Computed values

[r²SCAN+rVV10] La3P2Sb (space group #71): volumetric mass density = 5.53 g/cm^3, formation energy with respect to competing phases = 46 meV per atom, cohesion energy = 5.43 eV atom⁻¹, N(E_F) = 0.06 per eV per atom
[DFT (r2SCAN)] CuHf3InPt3Sn2 (space group #44): volumetric mass density = 13.03 g/cm^3, formation energy with respect to competing phases = 58 meV per atom, cohesion energy = 5.75 eV atom⁻¹, N(E_F) = 0.02 per eV per atom
[DFT (r2SCAN)] LaScCCl2 (space group P21/m): modulus of rigidity = 16 GPa, elastic modulus (E) = 40 GPa
[DFT (r2SCAN)] RhSiTe (space group #61), (001) slab (remark: on (001), with the saddle 0.04 eV below the gas): r2SCAN activation energy for H2 dissociation from the gas phase = 0 eV
[DFT (PBEsol)] CrSiTb (space group #129): incompressibility = 83 GPa
[r²SCAN+rVV10] C3In2Ti4 (space group #194): volumetric mass density = 6.11 g/cm^3, formation energy with respect to competing phases = 21 meV per atom, cohesion energy = 6.15 eV atom⁻¹, N(E_F) = 0.38 per eV per atom
[hybrid DFT (HSE06)] niningerite (magnesium sulfide): calculated smallest direct gap = 4.82 eV
[hybrid DFT (HSE06)] Ba4O12Sr3 (space group #139): average volume per atom = 16.4 Å³ per atom
[DFT (r2SCAN)] GaTi36O18 (space group P3m1): volumetric mass density = 5.17 g/cm^3, formation energy with respect to competing phases = 23 meV per atom, cohesion energy = 5.99 eV atom⁻¹, N(E_F) = 0.32 per eV per atom
[DFT (r2SCAN)] Cu3LaO4 (space group #223): net magnetic moment μ = 0.00 μB/atom
[DFT (r2SCAN)] As2Cd2S5Sr6 (space group #166): calculated smallest direct gap = 1.55 eV
[DFT (r2SCAN)] CuSb (space group #51): average volume per atom = 21.2 Å³ per atom
[r²SCAN+rVV10] ordered W0.5Mo0.5O3 (space group #31): modulus of rigidity = 55 GPa, elastic modulus (E) = 130 GPa
[r²SCAN+rVV10] NiPt2 (space group #164), nonmagnetic calculation: volumetric mass density = 18.12 g/cm^3, cohesion energy = 5.74 eV atom⁻¹, N(E_F) = 1.682 per eV per atom
[DD-r²SCANH with spin-orbit coupling] GeO4Ti (space group #13): excess of the smallest direct bandgap over the fundamental bandgap at the DD-r2SCANH level = 0.30 eV
[r²SCAN+rVV10] As3Br2ClZn6 (space group #55): formation enthalpy = -0.54 eV atom⁻¹
[DFT (r2SCAN)] Ba8IrV15O40(SeO3)8 (space group Pm) (remark: the magnetic order is undecided): net magnetic moment μ = 0.02 μB/atom
[DFT (r2SCAN)] yttrium sesquicarbide (space group #220), (110) slab (remark: on the first side of (110), next to Y): dissociation barrier of adsorbed H2 (r2SCAN) = 0.04 eV, r2SCAN energy of H2 fragments coadsorbed on neighboring sites = -0.69 eV, H2 dissociation TS energy (r2SCAN) = -0.15 eV
[DFT (r2SCAN)] Co5Ga4Ge (space group #166): incompressibility = 187 GPa
[r²SCAN+rVV10] AcBrS (space group #62): formation enthalpy = -2.52 eV atom⁻¹
[HSEsol] CuI12K5Pb3 (space group #1): volumetric mass density = 4.10 g/cm^3, formation energy with respect to competing phases = 32 meV per atom
[G0W0 with spin-orbit coupling] As4Mg9Te5Zn2 (space group #166): calculated bandgap energy = 1.30 eV
[r²SCAN+rVV10] N4Na (space group #141): average volume per atom = 14.0 Å³ per atom
[DFT (r2SCAN)] CuLa3N2O (space group #123): net magnetic moment μ = 0.00 μB/atom
[r²SCAN+rVV10] LiLa3SiS7 (space group P63): formation enthalpy = -2.06 eV atom⁻¹
[hybrid DFT (HSE06)] Mg5Bi2Te2 (space group I-42d): calculated bandgap energy = 1.59 eV
[DFT (r2SCAN)] O2TeTm2 (space group #139): incompressibility = 93 GPa
[r²SCAN+rVV10] Ag2HgGeTe4 (space group Pmn21): volumetric mass density = 6.57 g/cm^3, cohesion energy = 2.73 eV atom⁻¹, N(E_F) = 0.004 per eV per atom
[DFT (r2SCAN)] Au2CTa2 (space group #164): volumetric mass density = 16.49 g/cm^3, cohesion energy = 6.48 eV atom⁻¹, N(E_F) = 0.437 per eV per atom
[DFT (r2SCAN)] hieratite (potassium hexafluorosilicate): area-weighted mean surface energy from the Wulff construction = 0.15 J m⁻², Wulff shape flatness = 1, elongation ratio of the Wulff shape = 1, sphericity of the Wulff shape = 0.85, energy of formation for a particle 5 nanometres in size = -3.398 eV atom⁻¹
[DFT (r2SCAN)] barium ruthenate (space group #63): average volume per atom = 18.4 Å³ per atom [observed: BaRuO3 (R-3m): volume = 13.78 Å³/atom (diffraction)]
[hybrid DFT (HSE06)] AgGa2KO4 (space group #7): calculated bandgap energy = 2.89 eV